Ir3PrB2 (space group P6/mmm) by r2SCAN -> cell volume per atom 14 Å3/atom; vs experiment: volume 13.60 Å³/atom (diffraction)